Formula & Space group & System & Functional & Result & lab value \\
\hline
MgO & F-43m & (1 1 0) face, film thickness 21.2 Å & r²SCAN & ionization potential 5.76 eV & MgO (Fm-3m): ionisation energy = 9.1 eV (UPS) \\
ordered Hf0.25Zr0.5Ti0.25SO & C2 & - & WC & energy of formation -2.29 eV per atom & - \\
Au4O3S3 & C2 & (1 0 0) face, film thickness 8.6 Å & LDA & mean distance to the nearest neighbour 2.072 Å; distance between the film's outermost nuclei 8.302 Å; shortest distance between two atoms 1.924 Å & - \\
ordered HgS0.8Te0.2 & I-4m2 & - & optB86b-vdW & calculated gap between filled and empty levels 0.000 eV & - \\
alpha-GeSe & Pnma & sheet, 3 layers & PBE0@PBE & ionization potential 5.13 eV & GeSe (orthorhombic (GeS-type, Pnma)): ionisation energy = 5.47 eV (photoemission) \\
C6Si5Ta & P3m1 & neutral Si-on-Ta antisite (SiTa), supercell of 48 atoms & PBE & density of states within about 0.4 eV of the Fermi level 0.124 states/eV per atom & - \\
3C-CSi & - & In substituting for Si (InSi), 1 in every 16 substituted & r²SCAN & lattice constant a 4.401 Å; mean distance from the doped site to its 4 nearest neighbours 2.140 Å; change in volume per atom 3.170 % & - \\
BP & R-3m & (11-20) face, film thickness 8.1 Å & PBEsol & electron affinity 5.10 eV & - \\